DFT results

With LDA, we obtain for CdCaGe (P6̄2m) a formation energy from the elements of -0.58 eV/atom. Calculations on ordered Mg₀.₇₅Zn₀.₂₅Se (P4̄3m) with PBE yield a formation energy from the elements of -1.11 eV/atom. With rev-vdW-DF2, we obtain for Pb2InNbO6 (Pmm2) a formation energy from the elements of -1.97 eV/atom. Calculations on Ga3N2Sb (P63mc) with PBE (remark: doubtful: it includes the strain energy of another functional's geometry) yield a formation energy from the elements of -0.08 eV/atom. Calculations on Pt₂CoMn (Pmmm) with LDA (remark: doubtful: it includes the strain energy of another functional's geometry) yield a formation energy from the elements of -0.14 eV/atom. Experimentally, CuSe (P63/mmc) has a formation enthalpy of -39.6 kJ/mol (at 298 K, by calorimetry). With vdW-DF-cx, we obtain for CuSe (P6₃mc) a formation energy from the elements of 0.05 eV/atom. Calculations on PbSi₃Ge₄ (P3m1) with PBE yield a formation energy from the elements of 0.16 eV/atom. Calculations on NbTi₅C₃N₃ (P3m1) with MACE-MPA-0 (machine-learned potential) yield a formation energy from the elements of -1.27 eV/atom.